According to LDA, MoReTe₄ [P6̄m2, #187] has an electronic DOS in a window of about ±0.2 eV centered on the Fermi energy of 0.611 states/eV per atom and a highest spin magnetic moment among all atomic sites of 0.000 μB.
At the GW (G0W0 from PBE) level, ordered Hf₀.₂₅Zr₀.₅Ti₀.₂₅O₂ [I4̄2m, #121] (+1.6% [001] uniaxial strain) shows a calculated electronic band gap of 5.34 eV.
According to PET-OMat-S (machine-learned potential), InGaP2 [P3m1] has a heat of formation of -0.29 eV/atom.
According to PBE, PdCo₃ [P6̄m2, #187] has a wavenumber of the lowest-lying optical phonon at the Brillouin zone centre (negative if imaginary) of 84.58 1/cm.
According to MACE-MPA-0 (machine-learned potential), Mg₂ZnO₃ [P6₃mc, #186] has a V/N of 12.2 Å3/atom.
Experiment gives LiTaO3 (R3c) a volume of 10.57 Å³/atom (293 K, diffraction). At the PBEsol level, ferroelectric LiTaO₃ [R3c, #161] shows a V/N of 10.5 Å3/atom.
According to PBE, Hf₄NiBi₂ [I4/mcm, #140] has a highest spin magnetic moment among all atomic sites of 0.000 μB.
According to PBE, InAlS3 [R-3c] has a D_calc of 3.992 g/cm^3, an average nearest-neighbor distance of 2.439 Å, a unit-cell edge length a of 6.416 Å, a c lattice constant of 16.66 Å and an average nearest-neighbor distance at the 3-coordinate S site of 2.441 Å.
According to PBE, CeNi₄Si [Cmmm, #65] (remark: doubtful) has an electronic DOS in a window of about ±0.2 eV centered on the Fermi energy of 1.043 states/eV per atom.
At the rev-vdW-DF2 level, In₂SbI [P6̄m2, #187] shows a heat of formation of -0.13 eV/atom.
According to PBEsol, hcp Cu (biaxially strained by +3% in the (112̄0) plane, cell otherwise fixed) (remark: without LO-TO splitting) has a top zone-centre optical mode of 220 1/cm.
According to PBE, HfZrCN [R3m, #160] ((0001) plane strained biaxially by -2%) has an out-of-plane strain normal to (0001) of 1.209 %.
According to PET-OMat-S+D3(BJ) (machine-learned potential), Sc₃InGa₂N₆ [P3m1, #156] ((0001) plane strained biaxially by -1.2%) has a V/N of 10.7 Å3/atom.
At the MACE-MPA-0 (machine-learned potential) level, MgAg₂ [Cmcm, #63] (external pressure of 4 GPa) shows a V/N of 17.4 Å3/atom.
According to rev-vdW-DF2, Ge2InGaTe5 [R3m] has a heat of formation of -0.17 eV/atom.
At the rev-vdW-DF2 level, ordered Hf₀.₅Zr₀.₅Se₂ [P3̄m1, #164] (remark: doubtful: the gap is so narrow that the bands may be inverted) shows a CBM effective mass of 0.45 m_0.
According to PBEsol, a 2D sheet of TiPBr (uniaxial ΔL/L0 = -1.5% along the in-plane direction orthogonal to a shortest lattice vector) has an in-plane strain perpendicular to the loading direction of 0.175 %.
According to CHGNet 0.3.0 (machine-learned potential), a 2D sheet of WSSe (biaxially strained in plane by -1.5%) has a wavenumber of the lowest-lying optical phonon at the Brillouin zone centre (negative if imaginary) of 155.8 1/cm.
At the r²SCAN level, ordered Ga₀.₈Al₀.₂As [Imm2, #44] (+1.5% [010] uniaxial strain) shows a maximum first-shell bond length around aluminum of 2.468 Å.
When HgI (I4/mmm) is measured, the band gap is 2.37 eV (at 300 K, by optical absorption, on a single crystal). At the LDA level, moschelite (HgI) [I4/mmm, #139] (external pressure of 3 GPa) shows a calculated electronic band gap of 0.68 eV.
According to r2SCAN+D3(BJ), Lu₂Bi₂AsCl [P3m1, #156] has an electronic DOS in a window of about ±0.4 eV centered on the Fermi energy of 0.601 states/eV per atom.
According to rVV10, ZrSi₄C₃Ge₂ [P3m1, #156] has a V/N of 15.2 Å3/atom.
According to PBEsol, Ni₂PtPd [C2/m, #12] (biaxially strained by -3% in the (001) plane, cell otherwise fixed) has a net spin moment of 0.49 Bohr magnetons per atom.
At the PBE level, HfTaC₂ [P4/mmm, #123] (external pressure of 10 GPa) shows a V/N of 11.4 Å3/atom.
At the PBE level, ZnGeN₂ [P2₁/c, #14] (+1% [100] uniaxial strain) shows a hole effective mass mh* harmonically averaged over directions of 0.576 m_0, a ΔE vs. the undeformed cell of 0.644 meV per atom and a uniaxial normal stress (compression negative) of 1.779 GPa.
According to vdW-DF-C09, ordered Mg₀.₅Zn₀.₅O [Ima2, #46] has a CBM effective mass of 0.25 m_0.
At the PET-OMat-S (machine-learned potential) level, Y₂InN₃ [P3̄m1, #164] shows a second-order elastic constant C44 of 89.54 GPa, an isotropic Poisson ratio (VRH) of 0.235, a longitudinal acoustic velocity (polycrystalline average) of 6.557 km/s, a transverse sound velocity vt of the polycrystalline aggregate of 3.860 km/s and an elastic-constant Debye temperature TD of 526.4 K.
At the LDA level, SrPbSnTiO₆ [I4̄, #82] shows a V/N of 12.3 Å3/atom.
According to PW91, W2MoIrO8 [Cmm2] has an electronic DOS in a window of about ±0.4 eV centered on the Fermi energy of 0.536 states/eV per atom.
At the LDA level, ordered CdS₀.₅Te₀.₅ [P3m1, #156] ((0001) plane strained biaxially by +2%) (remark: without LO-TO splitting) shows a top zone-centre optical mode of 261 1/cm.
According to LDA, BiSbSe₂Te [R3m, #160] has a GH of 27.89 GPa, a Hill-averaged Young's modulus of 69.42 GPa, a second-order elastic constant C11 of 95.40 GPa, a second-order elastic constant C12 of 25.48 GPa, a second-order elastic constant C13 of 30.34 GPa and a second-order elastic constant C33 of 55.61 GPa.
At the PBEsol level, a sheet of Mo2S3Te (-1.5% biaxial strain in its plane) shows a CBM effective mass of 0.88 m_0.